How well do first-principles methods describe Ruddlesden-Popper Sr2TiO4?

Band gap: calculated: MS-B86bl 2.40 eV; mBJ 2.95 eV; CAM-B3LYP 6.66 eV; GW (G0W0 from r²SCAN) 3.97 eV; PBE0, on the r²SCAN structure 4.27 eV; DD-r²SCANH with spin-orbit coupling 4.31 eV; hybrid DFT (HSE06) 3.52 eV; DD-RSH-CAM 4.83 eV; DFT-PBE 1.99 eV; GW (G0W0 from PBEsol) 3.93 eV; DFT (r2SCAN) 2.43 eV; DFT-PBEsol 1.98 eV; PBE0 4.31 eV; AM05 1.99 eV | measured: 3.25 eV (powder, photoelectrochemical photocurrent spectrum); 3.46 eV (optical gap, from a Tauc plot for an indirect gap, at an unstated temperature, by diffuse reflectance, on a powder); 3.33 eV (Ruddlesden-Popper n=1 layered perovskite, tetragonal, powder, UV-Vis diffuse reflectance); 3.52 eV (powder, 295 K, diffuse reflectance)